Calculated properties

Q: What does DFT-PBEsol give for FeCo$_{2}$Pd (P4mm, #99)?
A: The magnetization M is 1.6 μ_B/atom.

Task: estimate the PBE0@PBE result for WMoS$_{2}$Se$_{2}$ (Pm, #6) (biaxially strained by +3% in the (001) plane).
Answer: computed band gap 1.5 eV
Measurements on WMoS2Se2 (alloy, P63/mmc) find an optical gap of 1.74 eV (nanostructure, UV-Vis absorbance).

Q: What does PET-OMat-S (machine-learned potential) give for MnPdPt$_{2}$Ni$_{4}$ (Pmm2, #25)?
A: The B$_{0}$ is 169 GPa.

Task: estimate the DFT-PBEsol result for AgCuPdSn (Pm, #6) (biaxially strained by +1.2% in the (100) plane).
Answer: computed band gap 0.0 eV

Task: estimate the optB88-vdW result for HfSi$_{3}$O$_{8}$ (C2, #5) (fixed GeSi$_{3}$O$_{8}$ cell).
Answer: electron band mass 0.53 m0

Q: What does DFT-PBEsol give for HfMoO$_{5}$ (Pmn2$_{1}$, #31) (under an applied pressure of 6 GPa) (remark: doubtful)?
A: The directionally averaged hole effective mass (harmonic mean) is 3.147 m0.

Q: What does DFT (LDA) give for CuAlC2O6 (R-3) (remark: doubtful)?
A: The directionally averaged hole effective mass (harmonic mean) is 4.629 m0.

Q: What does PET-OMat-S (machine-learned potential) give for V$_{2}$SnGe (Pmmm, #47)?
A: The heat of formation is 0.1 eV atom⁻¹.

Q: What does rev-vdW-DF2 give for GeF$_{2}$ (P2$_{1}$2$_{1}$2$_{1}$, #19) (under uniaxial strain of +3% in the [001] direction)?
A: The distance from fluorine to the furthest atom in its first coordination sphere is 1.921 Å and the mean lateral strain ε$_{lat}$ is -0.591 %.

Q: What does DFT-PBE give for TaW2N3 (P-62c) (+2.4% biaxial strain in the (0001) plane)?
A: The density of states N(E) averaged over approximately E$_{F}$ ± 0.4 eV is 0.489 states/eV per atom, the energy relative to the unstrained structure is 24.84 meV/atom and the average in-plane stress (σ$_{xx}$ + σ$_{yy}$)/2 (tensile > 0) is 15.41 GPa.

Q: What does PBEsol+U give for FeSbI (Pmn21) (remark: doubtful: the gap is so narrow that the bands may be inverted)?
A: The directionally averaged hole effective mass (harmonic mean) is 0.454 m0.

Q: What does DFT-PBE give for BePbAs2 (R3m) (-2.4% uniaxial strain along [11-20])?
A: The c is 20.38 Å, the volumetric mass density is 6.385 g/cm3, the avg. NN distance r$_{NN}$ is 2.421 Å, the min. Be–1NN distance is 2.317 Å, the distance from beryllium to the furthest atom in its first coordination sphere is 2.367 Å and the mean lateral strain ε$_{lat}$ is 0.550 %.

Q: What does PBE+D3(BJ) give for CdZrO2Br2 (P4mm) (at 4 GPa) (remark: doubtful)?
A: The directionally averaged hole effective mass (harmonic mean) is 1.544 m0.

Q: What does r2SCAN+D3(BJ) give for Cu$_{2}$AuIn (F$\bar{4}$3m, #216) (under an applied pressure of 16 GPa)?
A: The V/N is 14 Å³ per atom.

Q: What does DFT-PBE give for Sc$_{3}$Ga$_{2}$AlN$_{6}$ (Cm, #8) ((100)-plane biaxial strain: +1.6%, cell clamped out of plane) (remark: without LO-TO splitting)?
A: The highest Γ-point phonon frequency is 692 cm^-1.

Q: What does DFT-PBE give for InAlN$_{2}$ (P3m1, #156) (under uniaxial strain of +1% in the [0001] direction)?
A: The lowest ω$_{opt}$(Γ) (< 0 if imaginary) is 143.5 cm^-1.

Q: What does DFT-PBEsol give for NaLiClI (P4/mmm, #123)?
A: The computed minimum vertical band gap is 4.499 eV.

Q: What does DFT-PBE give for wurtzite AlN (P6$_{3}$mc, #186)?
A: The θ$_{D}$ from elastic constants is 928.7 K.
In experiments on it, the Debye temperature is 1000 K (calorimetric, Debye fit to Cp over wide temperature range).

Task: estimate the SevenNet-l3i5 (machine-learned potential) result for In$_{3}$GaO$_{6}$ (R3, #146).
Answer: heat of formation -1.6 eV atom⁻¹

Q: What does optB88-vdW give for ScAgF4 (R-3m) (remark: doubtful)?
A: The directionally averaged hole effective mass (harmonic mean) is 4.913 m0.

Task: estimate the PW91 result for TaWGeSi$_{3}$ (Amm2, #38).
Answer: V/N 15 Å³ per atom

Q: What does PET-MAD-S 1.6 (machine-learned potential) give for HfLiGe (I4/mmm, #139)?
A: The V/N is 17 Å³ per atom.

Task: estimate the SevenNet-0 (machine-learned potential) result for SnGe2Se3 (Cm) (-1.6% biaxial strain in the (001) plane).
Answer: V/N 26 Å³ per atom

Q: What does DFT-PBE give for TaPt3SSe7 (P3m1)?
A: The density of states N(E) averaged over approximately E$_{F}$ ± 0.4 eV is 0.315 states/eV per atom.

Q: What does rev-vdW-DF2 give for NiBrCl (Cc, #9) (fixed PdBrCl cell)?
A: The avg. NN distance r$_{NN}$ is 2.240 Å and the mean distance d$_{avg}$ of the 4 nearest atoms from the Ni site is 2.260 Å.

Task: estimate the MACE-MPA-0 (machine-learned potential) result for Ga$_{3}$PO$_{7}$ (R3m, #160).
Answer: V/N 11 Å³ per atom
In experiments on it, the volume is 10.98 Å³/atom (293 K, diffraction).

Task: estimate the DFT (LDA) result for GeS2 (Ibam).
Answer: V/N 24 Å³ per atom
Experiment gives GeS2 (I-42d) a volume of 22.88 Å³/atom (diffraction).

Task: estimate the DFT-PBEsol result for TiSnS$_{4}$ (I$\bar{4}$, #82) (+3% uniaxial deformation along [001], cell otherwise fixed).
Answer: energy relative to the unstrained structure 2.890 meV/atom and axial stress under uniaxial loading (tensile positive) 1.209 GPa

Task: estimate the DFT-PBEsol result for spinel ZnGa$_{2}$O$_{4}$ (Fd$\bar{3}$m, #227) (remark: without LO-TO splitting).
Answer: highest Γ-point phonon frequency 682 cm^-1
In the lab, ZnGa2O4 (Fd-3m) shows a highest zone-centre phonon of 714 cm⁻¹ (Raman).

Task: estimate the DFT-PBEsol result for Ba$_{2}$SnTiO$_{6}$ (Amm2, #38) (under uniaxial strain of +1% in the [001] direction) (remark: doubtful).
Answer: directionally averaged hole effective mass (harmonic mean) 1.125 m0

Q: What does GW (G0W0 from PBE) give for galena (PbS) (Fm-3m)?
A: The computed band gap is 0.8 eV.
In experiments on PbS (Fm-3m), the band gap is 0.41 eV (cubic, 298 K).

Task: estimate the DFT-r2SCAN result for GaAlP$_{2}$ (Pmc2$_{1}$, #26) (under uniaxial strain of +2.4% in the [001] direction).
Answer: directionally averaged hole effective mass (harmonic mean) 0.356 m0